Calculated properties

With rigid-ion Morse (force field), we obtain for Sr4Ti3O10 (space group I4/mmm) (+1.6% biaxial strain in the (110) plane) a volume of 13 Å³ per atom.
Calculations on In4GaAs4Sb (space group I-4m2) ((001)-plane biaxial strain: +1.5%) with LDA yield a computed band gap of 0.0 eV.
With r²SCAN, we obtain for BaCaBeN2 (space group Cmcm) a hole mass (harmonic mean over directions) of 0.702 m_e and a highest zone-centre vibration of the computed cell of 1230 cm⁻¹.
With HSE06, we obtain for Ag3VTe4 (space group P-43m) a computed band gap of 1.3 eV.
With sX-LDA, we obtain for Cs2HgSe2 (space group I4/mmm) a computed smallest direct gap of 2.168 eV. In experiments on Cs2HgSe2 (Pbam), the band gap is 2.9 eV (powder, diffuse reflectance).
With r²SCAN, we obtain for LiHg2BSe4 (space group I-4) ((001)-plane biaxial strain: -1.5%) a strain normal to the (001) plane of 1.813 %.
Calculations on GaBiSbInO6 (space group R3) (under an applied pressure of 2 GPa) with PET-OMat-S (machine-learned potential) yield a volume of 14 Å³ per atom.
With r²SCAN, we obtain for InAl2GaAsSb3 (space group Pm) a computed band gap of 0.5 eV.
Calculations on Lu2RhNi3 (space group R-3m) with PBEsol yield a volume of 15 Å³ per atom.
With MS0, we obtain for CsRb2Au3Sb2 (space group R-3m) an energy of formation of -0.5 eV per atom.
Calculations on YAl2Ga2 (space group I4/mmm) with MACE-MPA-0 (machine-learned potential) yield a lowest optical phonon at the zone centre (negative if imaginary) of 27.04 cm⁻¹.
With r2SCAN+D3(BJ), we obtain for MgCd3S2Se2 (space group Fmm2) a volume of 26 Å³ per atom.
Calculations on Cd3Hg2S3Se2 (space group R3m) with PBEsol (remark: without LO-TO splitting) yield a top optical phonon of 280 cm⁻¹.
Calculations on ordered HgSe0.75Te0.25 (space group P3m1) with r²SCAN yield an energy of formation of -0.2 eV per atom.
Calculations on MgCdHgTe3 (space group Cm) with HSE06 yield a computed smallest direct gap of 1.489 eV.
Calculations on MgCd2Zn2Se5 (space group Imm2) with MACE-MPA-0+D3(BJ) (machine-learned potential) (remark: without LO-TO splitting) yield a top optical phonon of 311 cm⁻¹.
Calculations on BaMg2S3 (space group Immm) with MS1 yield an energy of formation of -1.8 eV per atom.
With r²SCAN, we obtain for NaAg3SnSe4 (space group P-43m) (remark: without LO-TO splitting) a top optical phonon of 224 cm⁻¹.
Calculations on Rh3Al (space group I4/mmm) with PBEsol yield a density of states within about 0.2 eV of the Fermi level of 0.849 states/eV per atom, a mean Fermi velocity of 2.235 10⁵ m/s, a Drude plasma energy (mean over directions) of 3.210 eV, a Drude plasma energy (in the basal plane) of 3.261 eV, a Drude plasma energy (along c) of 3.105 eV and a resistivity times mean free path, ρλ (mean over directions) of 15.35 10⁻¹⁶ Ω m².
Calculations on Mg3BN3 (space group P4/mmm) (+1.6% biaxial strain in the (001) plane) with MS0 yield a volume of 11 Å³ per atom. As measured, unstrained Mg3BN3 (P63/mmc) has a volume of 12.46 Å³/atom (diffraction).
With optB88-vdW, we obtain for Ba2SCl2 (space group P-3m1) (remark: without LO-TO splitting) a top optical phonon of 192 cm⁻¹.
With PBEsol, we obtain for AlB3N4 (space group P-4m2) (+1.5% [110] uniaxial strain) an energy relative to the unstrained cell of 2.040 meV/atom and a uniaxial stress, positive in tension of 7.027 GPa.
With PBEsol+DMFT, we obtain for Fe2Ni3Pt (space group P4/mmm) a largest lasting moment of a d shell in the paramagnet of 2.331 μB and a largest instantaneous moment of a d shell of 2.648 μB.
With LDA, we obtain for Ti2TaNbC4 (space group Pmm2) an energy of formation of -0.8 eV per atom.